HSE06+D3(BJ) predicts that monoclinic BiIn₂SbS₂ (Cm) has a volume of 27 Å³/atom.
LDA gives cubic VLi₃Se₄ (P-43m) a volume of 27 Å³/atom.
LDA predicts that Sr3OSe2 (P-3m1) has a volume of 24 Å³/atom.
rVV10 predicts that PbIn2S2Te2 (R3m) has a volume of 29 Å³/atom.
TM gives tetragonal Sn₂GeSi₅ (P-42m) a volume of 23 Å³/atom.
PET-OMat-S (machine-learned potential) predicts that monoclinic Ni₂Co₃Fe (P2/m) has a volume of 11 Å³/atom.
r2SCAN predicts that tetragonal Rb₂NaKSe₂ (P4mm) has a volume of 36 Å³/atom.
PET-MAD-S 1.6 (machine-learned potential) gives tetragonal KHS (potassium sulfhydrate) (I4mm) a volume of 25 Å³/atom.
As measured, unstrained BP (F-43m) has a volume of 11.68 Å³/atom (diffraction). GFN1-xTB (tight binding) predicts that cubic boron monophosphide ((110) plane strained biaxially by -2%) has a volume of 12 Å³/atom.
PET-OMat-S (machine-learned potential) predicts that RbMoSeO6 (P312) (+1% uniaxial strain along [11-20]) has a volume of 16 Å³/atom.
PBEsol gives tetragonal Cs₂PdBr₄ (cesium tetrabromopalladate) (I4/mmm) a volume of 41 Å³/atom.
r2SCAN+D3(BJ)-ATM gives Sr2Ag4Ga2SnSi (C2) a volume of 22 Å³/atom.
optB88-vdW predicts that trigonal WNbCrN₃ (P3m1) (remark: not the ground state; doubtful) has a volume of 10 Å³/atom.
HSE06 gives rhombohedral LaNaTe₂ (R-3m) a volume of 35 Å³/atom.
Experimentally, BaZnOS (Cmcm) has a volume of 19.47 Å³/atom (240 K, diffraction). PBEsol predicts that hexagonal BaZnOS (barium zinc oxysulfide) (P6₃mc) has a volume of 21 Å³/atom.
PET-OMAD-S (machine-learned potential) gives orthorhombic AlGa₃Sb₄ (Amm2) (+1.2% [001] uniaxial strain) a volume of 29 Å³/atom.
HSE06 predicts that rhombohedral AlZr₂N (R-3m) has a volume of 16 Å³/atom.
r2SCAN gives Ta3Nb3C4 (Amm2) a volume of 12 Å³/atom.
PBEsol predicts that RbKCa2As2 (P4mm) has a volume of 33 Å³/atom.
As measured, unstrained Al4C3 (R-3m) has a volume of 11.42 Å³/atom (diffraction). r2SCAN predicts that rhombohedral tetraaluminium tricarbide (-0.5% [1-100] uniaxial strain) has a volume of 11 Å³/atom.
HISS gives Hf2Ti2Ru (R-3m) a volume of 18 Å³/atom.
LAK predicts that trigonal GaIn₂ScN₄ (P3m1) has a volume of 15 Å³/atom.
HSE06 predicts that tetragonal SnPtPd₂ (P4/mmm) ((001) plane strained biaxially by -3%) has a volume of 16 Å³/atom.
In experiments on KNO2 (Cm), the volume is 18.41 Å³/atom (diffraction). PBEsol gives KNO2 (Cm) a volume of 18 Å³/atom.